{"formula": "NaCl-type cadmium telluride", "xc": "r²SCAN", "volume [Å³ per atom]": 28.0, "expt.": "CdTe (F-43m): volume 34.01 Å³/atom (diffraction)"}
{"formula": "ordered Mo0.5W0.5C", "sg": "P-6m2, no. 187", "xc": "SevenNet-l3i5 (machine-learned potential)", "volume [Å³ per atom]": 10.5}